Calculated properties

* TaCo2Al intermetallic (P4/mmm): PBE ρ_calc 10.49 g/cm^3, ⟨d_NN⟩ 2.527 Å, lattice constant a 2.807 Å, unit-cell edge length c 6.542 Å, mean distance d_avg of the 12 nearest atoms from the Ta site 2.716 Å
* antifluorite Be2Si, biaxially strained by -0.5% in the (001) plane: PBEsol ρ_calc 2.116 g/cm^3, ⟨d_NN⟩ 2.273 Å, distance from silicon to the closest atom in its first coordination shell 2.273 Å, longest Si–X distance (X = first-shell neighbor) 2.273 Å, ε_zz (z normal to the (001) plane) 0.604 %
* La2MnAlO6 (P4/mmm): PBEsol ρ_calc 6.849 g/cm^3, ⟨d_NN⟩ 2.050 Å, lattice constant a 3.818 Å, unit-cell edge length c 7.579 Å, mean distance d_avg of the 6 nearest atoms from the Mn site 1.916 Å
* strontium cobalt arsenide SrCo2As2 (I4/mmm): PBE ρ_calc 6.444 g/cm^3, ⟨d_NN⟩ 2.515 Å, lattice constant a 3.903 Å, unit-cell edge length c 12.02 Å, mean distance d_avg of the 8 nearest atoms from the Co site 2.544 Å; vs experiment: a = 3.947, c = 11.773 Å (ThCr2Si2-type body-centred tetragonal, diffraction)